Computed values

According to r2SCAN+U, CrTh(PO₄)₂ [P1̄, No. 2] has a highest magnetic moment on any atom of 3.12 μ_B, a magnetization of 0.00 T and an E(lowest non-FM order) − E(FM) of -23 meV per magnetic atom.
As measured, VOCl (Pmmn) has an ordered moment of 1.48 μB (orthorhombic, for V, 4 K). According to r2SCAN+U+rVV10, VOCl [Pmmn, No. 59] has a highest magnetic moment on any atom of 1.51 μ_B, a magnetization of 0.00 T and an E(lowest non-FM order) − E(FM) of -13 meV per magnetic atom.
In the lab, AgNiO2 (2H delafossite, charge-ordered tripled cell, P6322) shows an ordered moment of 1.552 μB (for Ni, 4 K, neutron powder diffraction). According to r2SCAN+U, AgNiO₂ [C2/m, No. 12] has a highest magnetic moment on any atom of 1.52 μ_B, a magnetization of 0.25 T, a magnitude of the spin polarisation P at the Fermi energy of 100 % and an E(lowest non-FM order) − E(FM) of 33 meV per magnetic atom.
According to r2SCAN+rVV10, FeOBr [Pca21] has a highest magnetic moment on any atom of 3.53 μ_B, a magnetization of 0.00 T and an E(lowest non-FM order) − E(FM) of -293.7 meV per magnetic atom.
According to r2SCAN+rVV10, NaBiMn₂O₆ [R3, No. 146] has a highest magnetic moment on any atom of 2.44 μ_B, a magnetization of 0.00 T and an E(lowest non-FM order) − E(FM) of -35 meV per magnetic atom.
According to r2SCAN, Co₂Pd₈Si [P4/mmm, No. 123] has a highest magnetic moment on any atom of 2.32 μ_B, a magnetization of 0.00 T, a magnitude of the spin polarisation P at the Fermi energy of 0.0 % and an E(lowest non-FM order) − E(FM) of -197 meV per magnetic atom.
According to r2SCAN, Mn₃Ni₂Ga [Pmmm, No. 47] has a highest magnetic moment on any atom of 3.81 μ_B, a magnetization of 1.54 T, a magnitude of the spin polarisation P at the Fermi energy of 11 % and an E(lowest non-FM order) − E(FM) of -29 meV per magnetic atom.
At the r2SCAN level, Mn₃Ge₂Te₆ [P3̄1c, No. 163] shows a highest magnetic moment on any atom of 4.47 μ_B, a magnetization of 0.18 T and an E(lowest non-FM order) − E(FM) of -54.5 meV per magnetic atom.
According to r2SCAN, AuV₂S₄ [Imm2, No. 44] has a highest magnetic moment on any atom of 1.02 μ_B, a magnetization of 0.00 T and an E(lowest non-FM order) − E(FM) of -50 meV per magnetic atom.
At the r2SCAN+rVV10 level, K₂LiVP₂ [Ibam, No. 72] shows a highest magnetic moment on any atom of 1.39 μ_B, a magnetization of 0.00 T and an E(lowest non-FM order) − E(FM) of -25 meV per magnetic atom.
At the r2SCAN+U level, FeP₂O₆ [C2/c, No. 15] shows a highest magnetic moment on any atom of 3.48 μ_B, a magnetization of 0.00 T and an E(lowest non-FM order) − E(FM) of -1 meV per magnetic atom.
According to r2SCAN, GdNbH₈ [C2/c, No. 15] (remark: the magnetic order is undecided) has a highest magnetic moment on any atom of 6.84 μ_B, a magnetization of 0.95 T, a magnitude of the spin polarisation P at the Fermi energy of 100 % and an E(lowest non-FM order) − E(FM) of 0.0 meV per magnetic atom.
According to r2SCAN, MnNi₂CuH [P4/mmm, No. 123] has a highest magnetic moment on any atom of 3.92 μ_B, a magnetization of 1.20 T, a magnitude of the spin polarisation P at the Fermi energy of 20 % and an E(lowest non-FM order) − E(FM) of 83.8 meV per magnetic atom.
At the r2SCAN level, ZrMn₆Sn₄P₂ [P6/mmm, No. 191] shows a highest magnetic moment on any atom of 3.61 μ_B, a magnetization of 0.00 T, a magnitude of the spin polarisation P at the Fermi energy of 0.0 % and an E(lowest non-FM order) − E(FM) of -44 meV per magnetic atom.
At the r2SCAN level, La3FeO [Pm-3m] shows a highest magnetic moment on any atom of 3.28 μ_B, a magnetization of 0.00 T, a magnitude of the spin polarisation P at the Fermi energy of 0.0 % and an E(lowest non-FM order) − E(FM) of -146.4 meV per magnetic atom.
According to r2SCAN, ScFeCo₂ [Fm3̄m, No. 225] has a highest magnetic moment on any atom of 3.10 μ_B, a magnetization of 1.11 T, a magnitude of the spin polarisation P at the Fermi energy of 59 % and an E(lowest non-FM order) − E(FM) of 208 meV per magnetic atom.
According to r2SCAN, YThFe₄Ge₂Si₂ [P4/mmm, No. 123] (remark: the magnetic order is undecided) has a highest magnetic moment on any atom of 2.76 μ_B, a magnetization of 0.00 T, a magnitude of the spin polarisation P at the Fermi energy of 0.0 % and an E(lowest non-FM order) − E(FM) of -3.3 meV per magnetic atom.
According to r2SCAN+U, Mn₂Fe₃VO₈ [C2/m, No. 12] has a highest magnetic moment on any atom of 4.08 μ_B and a magnetization of 0.53 T.
At the r2SCAN+U level, Ag2CoCl6 [P-1] (remark: the magnetic order is undecided) shows a highest magnetic moment on any atom of 2.68 μ_B, a magnetization of 0.27 T and an E(lowest non-FM order) − E(FM) of 1 meV per magnetic atom.
According to r2SCAN, La2FeOsN5 [P4/mmm] has a highest magnetic moment on any atom of 2.13 μ_B, a magnetization of 0.22 T, a magnitude of the spin polarisation P at the Fermi energy of 21 % and an E(lowest non-FM order) − E(FM) of 15 meV per magnetic atom.
According to r2SCAN, NiV₃S₆ [P1, No. 1] (remark: the magnetic order is undecided) has a highest magnetic moment on any atom of 1.41 μ_B, a magnetization of 0.21 T and a magnitude of the spin polarisation P at the Fermi energy of 100 %.
At the r2SCAN level, Ba₂BiMnO₆ [Fm3̄m, No. 225] shows a highest magnetic moment on any atom of 2.79 μ_B, a magnetization of 0.00 T, a magnitude of the spin polarisation P at the Fermi energy of 0.0 % and an E(lowest non-FM order) − E(FM) of -30 meV per magnetic atom.
According to r2SCAN, HfTi₃As₂ [Pmn2₁, No. 31] (remark: the magnetic order is undecided) has a highest magnetic moment on any atom of 0.32 μ_B, a magnetization of 0.00 T, a magnitude of the spin polarisation P at the Fermi energy of 0.0 % and an E(lowest non-FM order) − E(FM) of -3 meV per magnetic atom.
In experiments on FeSO4 (CrVO4 type, Cmcm), the ordered moment is 4.1 μB (for Fe). According to r2SCAN+U, FeSO4 [I-4] has a highest magnetic moment on any atom of 3.37 μ_B, a magnetization of 0.00 T and an E(lowest non-FM order) − E(FM) of -3 meV per magnetic atom.
At the r2SCAN level, Ag2Pd3O8 [C2/m] (remark: the magnetic order is undecided) shows a highest magnetic moment on any atom of 0.05 μ_B, a magnetization of 0.01 T, a magnitude of the spin polarisation P at the Fermi energy of 11 % and an E(lowest non-FM order) − E(FM) of 0.3 meV per magnetic atom.
At the r2SCAN+rVV10 level, KFeTe₂ [I4̄m2, No. 119] shows a highest magnetic moment on any atom of 3.40 μ_B and a magnetization of 0.00 T.
At the r2SCAN level, LiTiO₂ [C2, No. 5] shows a highest magnetic moment on any atom of 0.43 μ_B, a magnetization of 0.00 T, a magnitude of the spin polarisation P at the Fermi energy of 0.0 % and an E(lowest non-FM order) − E(FM) of -14.7 meV per magnetic atom.
According to r2SCAN, Co₃H [P6₃/mmc, No. 194] has a highest magnetic moment on any atom of 2.00 μ_B, a magnetization of 1.74 T, a magnitude of the spin polarisation P at the Fermi energy of 59 % and an E(lowest non-FM order) − E(FM) of 147 meV per magnetic atom.
According to r2SCAN, LiMg₂Mn₂Te₅ [C2, No. 5] has a highest magnetic moment on any atom of 4.27 μ_B, a magnetization of 0.33 T, a magnitude of the spin polarisation P at the Fermi energy of 100 % and an E(lowest non-FM order) − E(FM) of 42 meV per magnetic atom.
According to r2SCAN, U₉C₃P₂S₄ [P3̄m1, No. 164] (remark: the magnetic order is undecided) has a highest magnetic moment on any atom of 2.22 μ_B, a magnetization of 0.40 T, a magnitude of the spin polarisation P at the Fermi energy of 2 % and an E(lowest non-FM order) − E(FM) of 0.0 meV per magnetic atom.
At the r2SCAN level, Mn₂GaO₄ [Cm, No. 8] shows a highest magnetic moment on any atom of 4.07 μ_B, a magnetization of 0.00 T and an E(lowest non-FM order) − E(FM) of -41 meV per magnetic atom.
As measured, Ba2FeWO6 (I4/m) has an ordered moment of 3.49 μB (for Fe, 10 K, neutron powder diffraction). At the r2SCAN level, Ba₂FeWO₆ double perovskite [Fm3̄m, No. 225] shows a highest magnetic moment on any atom of 3.64 μ_B, a magnetization of 0.35 T, a magnitude of the spin polarisation P at the Fermi energy of 100 % and an E(lowest non-FM order) − E(FM) of 11 meV per magnetic atom.